Computed values

rhombohedral cadmium metasilicate in R-3 / r2SCAN / average volume per atom 10 Å³/atom [expt.: CdSiO3 (P21/c): volume = 12.62 Å³/atom (293 K, diffraction)]